Simulation summary

Crystal; Symmetry; Case; Method; Remark; Result; experiment
Ba2GaNbO6; Fm-3m, no. 225; under biaxial strain of -1.5% in the (111) plane; r²SCAN+D3(BJ)-ATM; without LO-TO splitting; highest phonon wavenumber at q = 0 (without LO–TO splitting) 800 cm^-1; -
SrSnF6; P312, no. 149; [11-20], [1-100] shear strain component = +5.4%; hybrid DFT (HSE06); -; calculated energy gap 8.01 eV; -
B1 InP; -; under biaxial strain of +0.5% in the (110) plane; vdW-DF-C09; without LO-TO splitting; highest phonon wavenumber at q = 0 (without LO–TO splitting) 172 cm^-1; unstrained InP (zinc blende, F-43m): highest zone-centre phonon = 302 cm⁻¹ (confocal micro-Raman)
Ga4AlN4As; I-4m2; at 20 GPa; r²SCAN-L; -; electronic density of states near the Fermi level (within about 0.2 eV) 0.066 states/eV per atom; -
CsGeSbCl6; P312, no. 149; -; DFT (r2SCAN); -; ΔEf -1.25 eV/atom; -
Ga2Al3P5; Cm, no. 8; at the lattice parameters of Ga2Al3As5; DFT (r2SCAN); -; static dielectric constant κ 11.3; -
Ti2Pd2Au2InAl; P-4m2, no. 115; -; DFT (r2SCAN); -; electronic density of states near the Fermi level (within about 0.2 eV) 0.554 states/eV per atom; -
Pb2BiNbO6; C2/m; -; DFT (PBEsol); -; atomic volume 14.8 A^3/atom; -
NbNi2; Cmcm, no. 63; -; DFT (r2SCAN); -; lowest optical phonon frequency at Γ (imaginary shown as negative) 68.16 cm^-1; -
AlInGaBAs4; Pm, no. 6; -; hybrid DFT (HSE06); -; lowest optical phonon frequency at Γ (imaginary shown as negative) 62.42 cm^-1; -
Zn7Se2S4Te; Cm, no. 8; -; hybrid DFT (HSE06); -; ΔEf -0.87 eV/atom; -
Pd2Au2Zn; I4/mmm; -; HISS; -; lowest optical phonon frequency at Γ (imaginary shown as negative) 71.56 cm^-1; -
Sc2SnO5; Cmc21, no. 36; -; TM; -; calculated energy gap 2.14 eV; -
α-PbO2-type MgH2; -; relaxed from the Pbcn phase; DFT (PBEsol); -; "transverse wave speed cT in a polycrystalline solid 4.684 km s⁻¹; Debye temperature from elastic constants 721.6 K"; -
CaPtTe; I41md, no. 109; -; PET-OMat-S (machine-learned potential); -; ΔEf -0.97 eV/atom; -
half-Heusler TiPtGe; F-43m; +1.5% uniaxial strain along [110]; DFT (PBEsol); -; calculated minimum direct band gap 1.761 eV; -
HfGe3O8; P2/m, no. 10; -; r²SCAN+D3(BJ); -; atomic volume 10.0 A^3/atom; -
Ba2FeO3; Immm, no. 71; -; hybrid DFT (HSE06); doubtful; calculated energy gap 1.20 eV; -
BiScO2S; P4mm, no. 99; -; DFT-LDA; -; electron effective mass m* 0.30 m₀; -
CrMoSi4C6; P3m1, no. 156; -; DFT (PBEsol); -; "transverse wave speed cT in a polycrystalline solid 5.305 km s⁻¹; Debye temperature from elastic constants 794.2 K"; -
CsRbV2As4; F-43m; -; TM; -; calculated energy gap 0.00 eV; -
Cu2ZnO4; I41/amd, no. 141; -; TASK; -; calculated minimum direct band gap 0.927 eV; -
HfNb2C3; P-3m1, no. 164; -; LAK; -; atomic volume 12.0 A^3/atom; -
In5Ga2P7; R3m, no. 160; -; GFN1-xTB (tight binding); -; atomic volume 25.2 A^3/atom; -
AgHg2AlS4; I-42m, no. 121; -; PET-OMat-S+D3(BJ) (machine-learned potential); -; lowest optical phonon frequency at Γ (imaginary shown as negative) 25.10 cm^-1; -
RbKAuP; Ama2, no. 40; -; DFT (r2SCAN); doubtful; static dielectric constant κ 12.2; -
Ga2BN2As; Imm2, no. 44; -; hybrid DFT (HSE06); -; maximum phonon frequency at Γ (simulation cell) 828.0 cm^-1; -
NiPt3Si8; Pm-3m; -; MACE-MPA-0 (machine-learned potential); -; "longitudinal wave velocity of the polycrystalline aggregate 4.907 km s⁻¹; transverse wave speed cT in a polycrystalline solid 1.939 km s⁻¹; Debye temperature from elastic constants 261.1 K"; -
ZrMoN; P4/nmm, no. 129; uniaxial strain ∥ [110]: +1%; DFT (r2SCAN); -; "lattice parameter a 3.230 Å; c-axis lattice parameter 7.783 Å; ρ_calc 8.228 g cm⁻³; average nearest-neighbor distance 2.214 Å; shortest Mo nearest-neighbour distance 2.187 Å; distance from Mo to its farthest first-shell neighbor 2.187 Å"; -
Sr2N2H; C2/c; -; MVS; -; electronic density of states near the Fermi level (within about 0.2 eV) 0.349 states/eV per atom; -
rocksalt SrO; Fm-3m, no. 225; under biaxial strain of -0.8% in the (001) plane; PET-OMat-S (machine-learned potential); -; atomic volume 17.4 A^3/atom; unstrained SrO (Fm-3m): volume = 14.99 Å³/atom (diffraction)
Ba2MgBi2; Cmc21, no. 36; -; r²SCAN+D3(BJ); -; atomic volume 39.7 A^3/atom; -